* monoclinic Nb3TaSe8 (P2/m): DFT-PBEsol volume 21.3 Å³ per atom
* rhombohedral Sn3SiO8 (R-3), +0.8% equibiaxial strain in (0001): vdW-DF2 computed band gap 1.08 eV
* rhombohedral GeSi11 (R3): GFN1-xTB (tight binding) hole mass (harmonic mean over directions) 0.360 m_e, shear modulus (Hill average) 43.85 GPa, Young's modulus (Hill average) 111.6 GPa, elastic constant C11 148.3 GPa, elastic constant C12 52.82 GPa
* Au2Cl3 (R-3c): DFT (LDA) density 7.763 g/cm³, mean distance to the nearest neighbour 2.569 Å, lattice constant a 6.615 Å, lattice constant c 16.94 Å, mean distance from the Au site to its 6 nearest neighbours 2.620 Å
* HT-clinoenstatite MgSiO3, +2% strain applied along the [001] axis: DFT-PBE lattice constant a 10.24 Å, lattice constant b 8.797 Å, lattice constant c 5.493 Å, density 2.936 g/cm³, mean distance to the nearest neighbour 1.720 Å, shortest distance from Si to its first shell of neighbours 1.616 Å [experiment: unstrained MgSiO3 (phase not stated): density = 3.18 g/cm³ (given as specific gravity)]
* rhombohedral Al3GaO6 (R-3): SevenNet-l3i5+D3(BJ) (machine-learned potential) volume 8.9 Å³ per atom
* CsCl-type CdSm: DFT-PBEsol (remark: without LO-TO splitting) highest zone-center phonon frequency 109 cm⁻¹
* tetragonal Zn2TeSe (P-4m2), -1% equibiaxial strain in (100): DFT-PBE energy relative to the unstrained cell 1.634 meV/atom, mean in-plane stress, positive in tension -0.988 GPa
* orthorhombic HgGeSe2 (Pmn21), +2.4% equibiaxial strain in (001): DFT-PBEsol lattice constant a 4.010 Å, lattice constant b 4.669 Å, lattice constant c 10.41 Å, density 7.343 g/cm³, mean distance to the nearest neighbour 2.483 Å, shortest distance from Se to its first shell of neighbours 2.408 Å
* monoclinic Sn2Co2MgS2 (C2/m), -4.5% equibiaxial strain in (001): DFT-PBE lattice constant a 8.996 Å, lattice constant b 5.420 Å, lattice constant c 5.614 Å, density 6.228 g/cm³, mean distance to the nearest neighbour 2.397 Å, shortest distance from Sn to its first shell of neighbours 2.626 Å
* orthorhombic HfGeO4 (Cmmm), in the TiGeO4 lattice: DFT-PBEsol lowest optical phonon at the zone centre (negative if imaginary) -77.62 cm⁻¹, mean electronic relative permittivity 4.484, long-wavelength refractive index (mean over directions) 2.118
* cubic Mg2SiO4 (Fd-3m), +5.4% shear, axes [001] and [110]: r2SCAN+D4 (remark: without LO-TO splitting) highest zone-center phonon frequency 851 cm⁻¹ [experiment: unstrained Mg2SiO4 (Fd-3m): highest zone-centre phonon = 834 cm⁻¹ (Raman)]
* B20 NiSi (P213), +1.5% strain applied along the [110] axis: LDA (VWN) density of states within about 0.2 eV of the Fermi level 0.343 states/eV per atom
* monoclinic InB5P6 (Cm): DFT-r2SCAN mean distance from the B site to its 4 nearest neighbours 2.029 Å
* trigonal TaZrN2 (P-3m1): MACE-MPA-0 (machine-learned potential) elastic constant C44 97.40 GPa, Poisson's ratio (Hill average) 0.319, longitudinal speed of sound in a polycrystal 6.529 km/s, transverse speed of sound in a polycrystal 3.366 km/s, elastic Debye temperature 495.3 K
* orthorhombic Ta4HfC5 (Immm), +1% strain applied along the [001] axis: DFT-PBE volume 11.5 Å³ per atom
* trigonal Zn2CdMg3Se6 (P3m1): MACE-MPA-0+D3(BJ) (machine-learned potential) formation energy -0.93 eV per atom
* SC16 GaAs: GFN1-xTB (tight binding) (remark: without LO-TO splitting) highest zone-center phonon frequency 230 cm⁻¹ [experiment: GaAs (F-43m): highest zone-centre phonon = 269.1 cm⁻¹ (polycrystal, 295 K, micro-Raman)]
* half-Heusler CuMgSb: DFT-PBE bulk modulus 67 GPa
* monoclinic GaAuI4 (C2/m), P = 3 GPa: HSE06@PBE computed band gap 0.81 eV
* ScInAl2N4 (P3m1): DFT-PBEsol lowest optical phonon at the zone centre (negative if imaginary) 74.71 cm⁻¹, mean electronic relative permittivity 5.966, long-wavelength refractive index (mean over directions) 2.442
* Mg6ZnS7 (R-3m), -2.25% biaxial strain in the (0001) plane: DFT-PBEsol computed smallest direct gap 2.160 eV
* orthorhombic AlNaK2As2 (Ibam): DFT (LDA) computed smallest direct gap 1.038 eV
* hexagonal Cr2AgLiO4 (P63/mmc): PBE+U formation energy -1.96 eV per atom